Computed values

Task: estimate the r2SCAN meta-GGA result for L12 Cu3Ag (Pm-3m).
Answer: ρ_calc 9.578 g cm⁻³, average distance from each atom to its closest neighbor 2.635 Å, avg. distance from Ag to its 12 NNs 2.635 Å and avg. distance from Cu to its 12 NNs 2.635 Å

Task: estimate the GGA-PBEsol result for a (100)-oriented surface of monoclinic Ti3CN2 (C2/m) (thickness t = 9.0 Å).
Answer: surface energy γ 3.56 J m-2

Task: estimate the PBE+D3(BJ) result for orthorhombic W2SnMoS8 (Pmm2).
Answer: electronic DOS in a window of about ±0.4 eV centered on the Fermi energy 0.216 states/eV per atom and ΔH_mix relative to WMoS4 (P-6m2) and WSnS4 (P-6m2) 96.63 meV per atom

Task: estimate the vdW-DF-C09 result for a (10-10)-oriented surface of hcp iridium (P63/mmc) (thickness t = 7.1 Å).
Answer: electronic DOS in a window of about ±0.2 eV centered on the Fermi energy 1.324 states/eV per atom

Task: estimate the GGA-PBEsol result for a neutral magnesium-on-germanium antisite defect (MgGe) in orthorhombic MgGa2GeN4 (Pmm2) (periodic cell with 32 atoms) (remark: doubtful).
Answer: net spin magnetic moment per cell 0.447 μB and maximum site-projected spin moment 0.141 μB

Q: What does PBEsol+D3(BJ) give for a two-dimensional structure of boron nitride (+1.6% in-plane biaxial strain)?
A: The VBM depth below vacuum is 5.96 eV.

Task: estimate the r2SCAN meta-GGA result for Al substituting for Sn in Rh2Sn (Pnma) (1 in 8) (remark: doubtful: it includes the strain energy of another functional's geometry).
Answer: substitution energy -0.91 eV

Task: estimate the SevenNet-l3i5 (machine-learned potential) result for monoclinic CuHf2 (C2/m) (remark: doubtful: it relaxed to a cell whose proportions differ from the given one's by over 8%).
Answer: cell volume per atom 18.9 A^3/atom
Experimentally, CuHf2 (I4/mmm) has a volume of 18.64 Å³/atom (diffraction).

Task: estimate the HSE06@PBE result for Al4BSb5 (Imm2).
Answer: calculated bandgap 1.05 eV

Q: What does SevenNet-0 (machine-learned potential) give for rhombohedral In3GaAlP5 (R3m)?
A: The B_0 is 63 GPa.

Q: What does r2SCAN meta-GGA give for the (100) surface of PtCu (C2/m) (10.6 Å film)?
A: The workfunction is 4.75 eV.

Q: What does GGA-PBEsol give for a (100)-oriented surface of tetragonal zirconia (thickness t = 3.6 Å)?
A: The VBM depth below vacuum is 6.31 eV.

Task: estimate the vdW-DF result for a chlorine substitutional on carbon (ClC) in cubic Ti4C3N (Pm-3m) (sublattice concentration 1/12).
Answer: electronic DOS in a window of about ±0.4 eV centered on the Fermi energy 0.280 states/eV per atom

Task: estimate the r2SCAN meta-GGA result for a bismuth substitutional on tellurium (BiTe) (next to 3 W) in trigonal WHfS2Te2 (P3m1) (sublattice concentration 1/8) (remark: doubtful: it includes the strain energy of another functional's geometry).
Answer: substitution energy 1.19 eV

Q: What does PET-MAD-S 1.6 (machine-learned potential) give for Hf3Nb5C8 (Amm2)?
A: The ΔH_f is -0.87 eV atom⁻¹.

Q: What does vdW-DF-cx give for a two-dimensional structure of BeSiCS (remark: doubtful)?
A: The EA is 4.50 eV.